B2 AlCo, +2.25% strain along the [110] axis, no transverse cell relaxation by PBEsol (remark: doubtful) → mean Fermi velocity ⟨vF⟩ 2.865 10⁵ m/s
purple plague (AuAl2) [Fm-3m], +1% biaxial strain in the (001) plane by SevenNet-l3i5 (machine-learned potential) → atomic volume 19 Å3/atom [observed: unstrained AuAl2 (Fm-3m): volume = 18.00 Å³/atom (diffraction)]
Ti2CuAg [P4/mmm] by PBEsol → calculated energy gap 0.0 eV
Ag2CuIn [P-6m2] by r²SCAN+D3(BJ) → atomic volume 17 Å3/atom
CsCl-type BrCs by PBE → bulk elastic modulus 12 GPa [observed: bulk modulus = 15.8 GPa (single crystal, 286 K, from single-crystal elastic constants)]
RuPdSi₂ (ruthenium palladium silicide) [P4/mmm, tetragonal] by PBEsol → softest optical mode frequency at q = 0 (negative if unstable) 68.69 cm-1
CsAu2 [P6/mmm] by PBEsol (remark: doubtful) → λ 0.218
CuAu-ordered GaInSb₂ by PBEsol → atomic volume 32 Å3/atom
SrGaSnH [P3m1], +3% uniaxial strain along [0001] by PBE+D3 → atomic volume 23 Å3/atom [observed: unstrained SrGaSnH (P3m1): volume = 22.59 Å³/atom (diffraction)]
beta′-AgMg, under biaxial strain of +2.4% in the (110) plane by optB88-vdW → average DOS within approximately ±0.2 eV of the Fermi level 0.285 states/eV per atom, mean Fermi velocity ⟨vF⟩ 12.89 10⁵ m/s, direction-averaged Drude plasma frequency 8.477 eV, mean ρ0 × λ over crystal directions 9.297 10⁻¹⁶ Ω m², average in-plane normal stress (+ tensile, − compressive) 3.006 GPa
rock-salt AsY [Fm-3m, cubic], -4.5% (001) biaxial strain, out-of-plane dimension fixed by PBEsol → electron-phonon resistivity at 300 K 15 μΩ·cm
AgInTe₂ (silver indium telluride) [I-42d, tetragonal] by PBEsol → a-axis length 6.430 Å, unit cell dimension c 12.77 Å, ρ 6.014 g/cc, mean NN distance 2.761 Å, average distance between Ag and its 4 nearest neighbours 2.745 Å [observed: a = 6.42, c = 12.59 Å (chalcopyrite, 298 K), density = 6.12 g/cm³ (chalcopyrite, X-ray)]
antifluorite Mg₂Si, uniaxial strain ∥ [001]: -3% by PBEsol → isotropic aggregate VS 4.697 km/s, Debye temperature ΘD from the average sound velocity 562.9 K [observed: unstrained Mg2Si (Fm-3m): Debye temperature = 398 K]
TiS [P-6m2] by LDA → average DOS within approximately ±0.2 eV of the Fermi level 0.194 states/eV per atom, mean Fermi velocity ⟨vF⟩ 2.288 10⁵ m/s
ScInGaN3 [P3m1] by LDA (remark: doubtful: it includes the strain energy of another functional's geometry) → ΔEf -1.0 eV atom⁻¹
Cd₂SeTe [P-4m2, tetragonal] by PBEsol → Hill-averaged shear modulus GH 14.53 GPa, Hill Young's modulus EH 39.47 GPa, C11 71.21 GPa, C12 28.62 GPa, C13 40.48 GPa
TiWC (titanium tungsten carbide) [R3m, rhombohedral] by r²SCAN+rVV10 → atomic volume 13 Å3/atom
rutile O₂Os by r²SCAN → average DOS within approximately ±0.2 eV of the Fermi level 0.400 states/eV per atom
half-Heusler ScPdSb [F-43m] by PBEsol (remark: without LO-TO splitting) → highest-frequency Γ mode without LO–TO splitting 219 cm-1
Cu-Al compound CuAl₃ [I4/mmm, tetragonal] by PBEsol → Debye temperature ΘD from the average sound velocity 409.8 K
BeZnS2 [P-4m2], -3.6% uniaxial strain along [100], other dimensions held by PET-OMAD-S (machine-learned potential) → strain energy 10.75 meV/atom, uniaxial stress (tension positive) -5.925 GPa
Rb₃As (rubidium arsenide) [P6₃/mmc, hexagonal] by PET-OMAD-S (machine-learned potential) → softest optical mode frequency at q = 0 (negative if unstable) 33.13 cm-1
NiAs-type AuSn by PBEsol → electron-phonon resistivity at 300 K 11 μΩ·cm [observed: resistivity = 8 μΩ cm (298 K)]
Mg₂FeCl₆ (magnesium iron chloride) [Fm-3m, cubic] by PBEsol (remark: doubtful) → atomic volume 20 Å3/atom
InSb (indium antimonide) by PBE → atomic volume 36 Å3/atom [observed: volume = 34.12 Å³/atom (diffraction)]
GaP (gallium phosphide) by GFN1-xTB (tight binding) → atomic volume 23 Å3/atom [observed: volume = 20.24 Å³/atom (diffraction)]
W-Mo compound WMo₃ [P4/mmm, tetragonal] by PW91 → average DOS within approximately ±0.2 eV of the Fermi level 0.555 states/eV per atom, mean Fermi velocity ⟨vF⟩ 4.670 10⁵ m/s
Ta-Ru-Al compound TaRu₂Al [P4/mmm, tetragonal] by MACE-MPA-0 (machine-learned potential) → C44 120.8 GPa, νH 0.289, longitudinal acoustic velocity (polycrystalline average) 6.223 km/s, isotropic aggregate VS 3.392 km/s, Debye temperature ΘD from the average sound velocity 458.4 K
Al₄AsP₃ [P-4m2, tetragonal] by PBEsol → static relative permittivity 11
Ag-Pt compound AgPt [P4/mmm, tetragonal] by PBE → average DOS within approximately ±0.4 eV of the Fermi level 0.713 states/eV per atom
rock-salt ZrC [Fm-3m] by PBE → atomic volume 13 Å3/atom [observed: volume = 12.98 Å³/atom (298 K, diffraction)]
delta-Al3Ni2 [P-3m1] by LDA → average DOS within approximately ±0.2 eV of the Fermi level 0.252 states/eV per atom